Calculated properties

PBEsol predicts that ZnO ((0001) biaxial strain, ε = -0.5%) has a computed minimum vertical band gap of 0.715 eV. Experimentally, unstrained ZnO (P63mc) has a band gap of 3.2 eV (bulk).
GW (G₀W₀@PBE) gives ZnTe (+3% (001) biaxial strain, out-of-plane dimension fixed) a computed minimum vertical band gap of 1.863 eV. When unstrained ZnTe (F-43m) is measured, the band gap is 2.26 eV.
PBEsol predicts that KNa3O2 in Pn-3m has an E_form of -1.13 eV per atom.
PBEsol gives L12 Pt3Sc an atomic volume of 15.4 A^3/atom. In experiments on it, the volume is 15.50 Å³/atom (diffraction).
MS2 gives BGaP2 in P-4m2, tetragonal an atomic volume of 15.8 A^3/atom.
r2SCAN gives hexagonal TiB2 ((0001) biaxial strain, ε = +1%) a lowest optical-branch frequency at the BZ center (negative for an imaginary mode) of 511.2 cm^-1, a phonon-induced electrical resistivity parallel to the basal plane at 300 K of 7.035 μΩ cm, a c-axis ρe-ph at 300 K of 8.598 μΩ cm, a λep of 0.125 and a conduction-electron mean free path at 300 K of 36.57 nm. In the lab, unstrained TiB2 (P6/mmm) shows a resistivity of 7 μΩ cm and a resistivity of 6.5 μΩ cm (single crystal, along c, 293 K).
r2SCAN+SOC gives TaSi2C3 in P3m1 an atomic volume of 11.6 A^3/atom.
PBEsol predicts that Pb2SnS3 in I4/mmm (remark: without LO-TO splitting) has a top zone-centre optical mode of 200 cm^-1.
LDA predicts that double perovskite InAgCs2Br6 in Fm-3m, cubic has an atomic volume of 30.9 A^3/atom.
PBE predicts that Li3As in Fm-3m, cubic (in the Li3Sb lattice) has an electron effective mass m* of 0.39 m_0.
vdW-DF gives cubic BaF2 (-1.2% uniaxial strain parallel to [001]) an atomic volume of 20.3 A^3/atom. Measurements on unstrained BaF2 (Fm-3m) find a volume of 19.86 Å³/atom (diffraction).
r2SCAN gives AgMo in Pmma, orthorhombic a lowest optical-branch frequency at the BZ center (negative for an imaginary mode) of -123.2 cm^-1.
PBEsol predicts that InSc2N3 in Immm, orthorhombic has a cell parameter a of 3.215 Å, a cell length b of 4.531 Å, a c of 9.563 Å, a crystal density of 5.883 g/cm^3 and a mean NN distance of 2.221 Å.
PBEsol gives In2GaN3 in I-4m2 a C44 of 93.17 GPa, a Poisson's ratio (Hill) of 0.310, a Vickers hardness predicted by an empirical model of 9.799 GPa, a speed of sound (longitudinal, polycrystalline) of 5.914 km s⁻¹, a polycrystalline shear wave velocity of 3.104 km s⁻¹ and a Debye temperature derived from elastic moduli of 428.6 K.
MS2 gives GaP an atomic volume of 20.7 A^3/atom. Experiment gives it a volume of 20.24 Å³/atom (diffraction).
PBE predicts that zincblende CdS in F-43m, cubic (-3.6% (001) biaxial strain, out-of-plane dimension fixed) has an electron effective mass m* of 0.13 m_0. Measurements on unstrained CdS (P63mc) find an electron mass of 0.2 m_e (300 K).